DFT results

| compound | symmetry | case | method | remark | result | lab value |
|---|---|---|---|---|---|---|
| Pd5Pt5Ru2 intermetallic | Pmmm, #47 | SL with (m, n) = (1, 1) | DFT-PBEsol | - | D(E) averaged from about 0.4 eV below to about 0.4 eV above EF 1.473 states/eV per atom | - |
| GeP | - | free-standing 2D crystal, two stacked monolayers, same orientation, phosphorus above deeper-lying phosphorus | DFT (r2SCAN) | - | computed direct band gap 2.045 eV | - |
| Ni6MnBi intermetallic | R-3m, #166 | SL with (m, n) = (2, 2) | HISS | - | computed bandgap 0.00 eV | - |
| niobium vanadium carbide (NbVC2) | P4/mmm, #123 | SL with (m, n) = (1, 1) | DFT-PBEsol | - | incompressibility 316 GPa | - |
| Nb5Pd | P4/mmm | - | DFT (r2SCAN) | - | D(E) averaged from about 0.4 eV below to about 0.4 eV above EF 1.001 states/eV per atom | - |
| Sr2AgPdAu8 intermetallic | P-6m2, #187 | SL with (m, n) = (1, 1) | hybrid DFT (HSE06) | doubtful: it includes the strain energy of another functional's geometry | enthalpy of formation -0.46 eV/atom | - |
| Ti2ZnCdMg4 intermetallic | P4/mmm, #123 | SL with (m, n) = (1, 1) | DFT (r2SCAN) | not the ground state; doubtful: the cells may be in different spin or electronic states, so their differences needn't come from the stated change | D(E) averaged from about 0.4 eV below to about 0.4 eV above EF 0.649 states/eV per atom | - |
| Ti3Ge | Cmcm | - | DFT (r2SCAN) | - | D(E) averaged from about 0.4 eV below to about 0.4 eV above EF 0.870 states/eV per atom | - |
| hafnium titanium nitride (HfTiN) | P2/m, #10 | - | DFT (r2SCAN) | - | ρ 9.548 g/cm3; mean nearest-neighbor separation 2.137 angstrom; a 5.012 angstrom; cell parameter along the b axis 3.134 angstrom; c lattice constant 5.330 angstrom; conventional unit cell angle β 93.22 ° | - |
| L12 Pd3Sn | Pm-3m, #221 | - | DFT (r2SCAN) | - | average volume per atom 16.0 Å³/atom | volume = 15.71 Å³/atom (diffraction) |
| Pt6SnPb intermetallic | Fm-3m, #225 | SL with (m, n) = (1, 1) | LAK | - | enthalpy of formation -0.20 eV/atom | - |
| chromium molybdenum boride (CrMoB3) | Amm2, #38 | SL with (m, n) = (1, 1) | DFT (r2SCAN) | - | D(E) averaged from about 0.4 eV below to about 0.4 eV above EF 0.402 states/eV per atom; electron spin polarization in an energy window around EF 24.18 %; maximum atom-resolved spin moment 2.138 μB | - |
| TaNbMn2Ni4 intermetallic | P4/nmm, #129 | SL with (m, n) = (2, 2) | DFT (r2SCAN) | - | computed bandgap 0.00 eV | - |
| CuInSeS | Pmm2, #25 | SL with (m, n) = (1, 1) | hybrid DFT (HSE06) | - | conduction-band effective mass 0.12 m_e | - |
| SiP | - | sheet, two layers, parallel, P over P | vdW-DF3-opt2 | - | ionization potential (IP) 5.90 eV | - |
| Pd2Pt2NiCu3 | P4mm | 1 + 1 superlattice | mBEEF | - | D(E) averaged from about 0.4 eV below to about 0.4 eV above EF 0.752 states/eV per atom; electron spin polarization in an energy window around EF -22.35 %; maximum atom-resolved spin moment 1.094 μB | - |